revPBE+D3(BJ) gives Sb₂AsPO₁₀ (C2, monoclinic) (uniaxial [001] strain of -2.25%) a harmonic average of the effective mass of holes over crystal directions of 2.651 mₑ. GGA-PBE gives GaAlN2 (P3m1) a formation enthalpy of -0.96 eV/atom. GGA-PBE predicts that Fe₂MnNi (P2/m, monoclinic) (in the Fe₂PtNi lattice) has a calculated band-gap energy of 0.00 eV. HSE06@PBE gives WMo₃Se₆Te₂ (P3m1, trigonal) (uniaxial [11̄00] strain of +2%) a calculated minimum direct band gap of 1.505 eV. GGA-PBE predicts that MnGeN₂ (P3m1, trigonal) (biaxial ε_∥ = -1%, (0001) plane) (remark: not the ground state) has a near-Fermi-level density of states (DOS, window half-width ≈ 0.2 eV) of 0.497 states/eV per atom, a mean carrier speed at the Fermi energy of 2.615 10⁵ m/s and an avg. in-plane stress (+ = tension) of -2.403 GPa. PET-OMat-S (machine-learned potential) predicts that CdS (P6₃mc, hexagonal) (in the CdSe lattice) has a Hill-averaged shear modulus G_H of 17.98 GPa, a VRH-averaged elastic modulus E of 44.04 GPa, a single-crystal elastic constant C11 of 52.06 GPa, a single-crystal elastic constant C12 of 16.81 GPa, a single-crystal elastic constant C13 of 11.52 GPa and a single-crystal elastic constant C33 of 56.31 GPa. Experimentally, unstrained CdS (P63mc) has a C12 of 54 GPa. Experimentally, unstrained CdS (hexagonal, P63mc) has a shear modulus of 15 GPa (polycrystal, 293 K), a Young's modulus of 42 GPa (293 K, polycrystal average from single-crystal data), a C11 of 87 GPa (single crystal, 298 K), a C13 of 46.38 GPa (single crystal) and a C33 of 93.8 GPa (single crystal, constant electric field). GGA-PBE gives LaYLu2O6 (P4/mmm) a harmonic average of the effective mass of holes over crystal directions of 0.818 mₑ. Stillinger-Weber (force field) gives CdZn₄SSe₄ (R3m, rhombohedral) a Hill-averaged shear modulus G_H of 30.71 GPa, a VRH-averaged elastic modulus E of 79.88 GPa, a single-crystal elastic constant C11 of 109.1 GPa, a single-crystal elastic constant C12 of 46.38 GPa, a single-crystal elastic constant C13 of 43.57 GPa and a single-crystal elastic constant C33 of 115.5 GPa. HSE06@PBE predicts that CsKMgSe₂ (P4̄m2, tetragonal) (pressurized to 4.5 GPa) has a calculated band-gap energy of 2.79 eV. GGA-PBEsol predicts that La2InFeO6 (R-3) has an average volume per atom of 13.0 Å³ per atom. GGA-PBEsol predicts that an isolated sheet of Sn₂HfTe₄Se₂ has a formation enthalpy of -0.38 eV/atom. LDA (VWN) gives TiP (Fm-3m) (started as C2/m) (remark: doubtful: it includes the strain energy of another functional's geometry) a ΔE (vs. P63/mmc phase) of -53.63 meV per atom.